Computed values

Task: estimate the r2SCAN+rVV10 result for the platinum telluride PtTe in R$\bar{3}$m, No. 166.
Answer: V/N 22.9 Å3/atom
Experiment gives it a volume of 22.65 Å³/atom (diffraction).

Task: estimate the vdW-DF3-opt2 result for Na$_{3}$WO$_{4}$Cl in P4/nmm, No. 129.
Answer: V/N 16.5 Å3/atom
In experiments on it, the volume is 16.83 Å³/atom (293 K, diffraction).